Compound & Symmetry & System & Method & V/N [Å³ per atom] & expt. \\
\hline
HfSiC2 & No. 160 & +1% uniaxial strain along [0001] & MACE-MPA-0 (machine-learned potential) & 13.5 & - \\
marcasite-type RuAs2 & - & - & DFT-PBE & 17.2 & volume = 16.61 Å³/atom (diffraction) \\
AlB2-type ZrB2 & No. 191 & +1.6% uniaxial strain along [11-20] & DFT-r2SCAN & 10.4 & unstrained ZrB2 (P6/mmm): volume = 10.18 Å³/atom (diffraction) \\
HfZrNb2N4 & No. 65 & - & PET-OMat-S (machine-learned potential) & 11.5 & - \\
rutile ZnF2 & - & at 16 GPa & DFT-PBEsol & 10.4 & ZnF2 (P42/mnm) at ambient pressure: volume = 11.56 Å³/atom (293 K, diffraction) \\
LiPdAl2 & Fm-3m & - & DFT-r2SCAN & 14.0 & volume = 13.81 Å³/atom (diffraction) \\
fcc Li & - & +3.6% biaxial strain in the (110) plane & MEAM (force field) & 22.4 & unstrained Li (Fm-3m): volume = 21.35 Å³/atom (diffraction) \\
rock-salt NbC & Fm-3m & - & revPBE & 11.3 & volume = 11.16 Å³/atom (diffraction) \\
delafossite AgInO2 & - & - & DFT-PBE & 15.3 & volume = 14.63 Å³/atom (diffraction) \\
Rb4Cl3F & No. 221 & - & PET-OMAD-S (machine-learned potential) & 32.6 & - \\
pyrite-type RuS2 & - & - & DFT-PBE & 15.0 & volume = 14.72 Å³/atom (diffraction) \\
TiAgIn2 & P3m1 & - & DFT-r2SCAN & 20.8 & - \\
rock salt SrSe & - & +0.75% uniaxial strain along [001] & DFT-PBEsol & 29.9 & unstrained SrSe (Fm-3m): volume = 30.23 Å³/atom (diffraction) \\
AgBiS2 & No. 166 & - & PET-OMAD-S (machine-learned potential) & 21.2 & AgBiS2 (P-3m1): volume = 22.79 Å³/atom (diffraction) \\
rock salt LaP & No. 225 & - & DFT-r2SCAN & 28.0 & volume = 27.18 Å³/atom (diffraction) \\
In2GaN3 & No. 164 & - & DFT-PBEsol & 11.5 & - \\
rock-salt CaSe & Fm-3m & +0.75% uniaxial strain along [001] & DFT-PBE & 26.6 & - \\
sphalerite ZnTe & - & +3% biaxial strain in the (001) plane & DFT-PBE & 30.3 & unstrained ZnTe (F-43m): volume = 28.08 Å³/atom (diffraction) \\
AuLi & No. 194 & - & SevenNet-l3i5 (machine-learned potential) & 19.5 & - \\
WGe & P-6m2 & - & DFT-PBE & 16.1 & - \\
galena (PbS) & - & - & vdW-DF-cx & 26.5 & volume = 26.15 Å³/atom (diffraction) \\
B2 ScCu & - & - & DFT-PBEsol & 16.5 & volume = 17.26 Å³/atom (diffraction) \\
TaWAl6 & No. 65 & - & DFT-PBEsol & 15.2 & - \\
AlBP2 & P-4m2 & -1.5% biaxial strain in the (110) plane & DFT (LDA) & 15.1 & - \\